hybrid DFT (HSE06) predicts that AgV<sub>3</sub>O<sub>8</sub> [P2<sub>1</sub>/m] has a calculated energy gap of 2.5 eV. r2SCAN+rVV10 predicts that terbium orthoniobate [P2/c] has a formation energy per atom of -3.5 eV per atom. DFT (r2SCAN) predicts that YWN<sub>3</sub> [C2/c] has a volume per atom of 15 Å³/atom. DFT (r2SCAN) gives the (001) surface of Tl4PbTe3 [I4/mcm] an IP of 4.5 eV. the study of adsorption in HSE06+D4 (starting from r2SCAN's structures) predicts that the MAX-phase niobium gallium carbide (0001) surface has a ΔE<sub>ads</sub> of H (HSE06-D4) of -1.45 eV. HSEsol gives double perovskite Sr<sub>2</sub>NiUO<sub>6</sub> (remark: the magnetic order is undecided) a net magnetization of 0.0 μB per atom. DFT (r2SCAN) predicts that MgFeIr [P4/nmm] (remark: the magnetic order is undecided) has a net magnetization of 1.2 μB per atom. the study of doping limits (r2SCAN, against HSE06's band edges) gives Pb<sub>4</sub>Hf<sub>3</sub>TeO<sub>13</sub> [R3m] a Fermi-level limit for hole doping, measured upward from the top of the valence band of 1.63 eV. DFT (r2SCAN) gives the Zr<sub>4</sub>PdCu<sub>3</sub> (0 0 1) surface [Cm] an E<sub>surf</sub> of 1.6 J m⁻². r2SCAN+rVV10 gives the (221) surface of Gd3AlO [Pm-3m] a work function Φ of 3.2 eV. r2SCANh gives arsenopyrite iron sulfarsenide a volume per atom of 14 Å³/atom. When FeAsS (P21/c) is measured, the volume is 14.62 Å³/atom (diffraction). r2SCANh predicts that barium tritelluride [P-42<sub>1</sub>m] has a net magnetization of 0.0 μB per atom.